First-principles data

crystal	space group	case	measured	theory	result
tetragonal Co3Fe	No. 123	-	-	DFT-PBEsol	volume per atom 10.6 Å³/atom
tetragonal Al2GaSb3	No. 119	+0.5% uniaxial strain along [001]	-	DFT (r2SCAN)	electron effective mass m* 0.12 mₑ
GeBi4Te7	P-3m1	-	-	rev-vdW-DF2	volume per atom 33.4 Å³/atom
orthorhombic Sn2Co2Cu3Ag	No. 38	-	-	DFT-PBE	volume per atom 14.7 Å³/atom
zinc-blende GaN	F-43m	-	band gap 3.3 eV (cubic)	PBE0	computed E_gap 3.58 eV
orthorhombic Cu2TaTi	No. 47	-	-	DFT-PBEsol	mass density 10.47 g cm⁻³; average nearest-neighbor distance ⟨d_NN⟩ 2.672 Å; unit-cell parameter a 2.743 Å; lattice parameter b 3.822 Å; c-axis lattice parameter 5.384 Å; mean bond length between the Cu site and its 12 nearest neighbours 2.713 Å
B2 RuAl	Pm-3m	-	shear modulus 106 GPa (polycrystal, experimental column of Table 8), Young's modulus 267 GPa (B2)	DFT (LDA)	density of states within about 0.2 eV of the Fermi energy 0.770 states/eV per atom; mean Fermi speed 5.717 10⁵ m/s; G_VRH 118.0 GPa; E_VRH 302.6 GPa; elastic stiffness coefficient c11 353.2 GPa; elastic stiffness coefficient c12 170.0 GPa
TaNbO5	Pm	+2.4% biaxial strain in the (001) plane	-	DFT (r2SCAN)	volume per atom 14.3 Å³/atom
tetragonal NbScSr3O7	No. 107	-	-	SevenNet-l3i5 (machine-learned potential)	volume per atom 14.8 Å³/atom
BaSr2Ti3O9	P-3m1	+1% biaxial strain in the (0001) plane	-	DFT (r2SCAN)	unit-cell parameter a 5.633 Å; c-axis lattice parameter 6.786 Å; mass density 5.345 g cm⁻³; average nearest-neighbor distance ⟨d_NN⟩ 2.138 Å; shortest O–neighbor distance in the first coordination shell 1.977 Å; longest O–neighbour distance in the first coordination sphere 1.986 Å
trigonal Zn5Mg3O8	No. 156	-1% biaxial strain in the (11-20) plane	-	rigid-ion Morse (force field)	ΔE vs. the undeformed cell 0.959 meV atom⁻¹; average in-plane normal stress (+ tensile, − compressive) -1.257 GPa
Ga3O4	Fd-3m	-	-	DFT-PBE	mass density 5.680 g cm⁻³; average nearest-neighbor distance ⟨d_NN⟩ 2.051 Å; unit-cell parameter a 8.613 Å; average distance from the Ga site to its first coordination shell 2.051 Å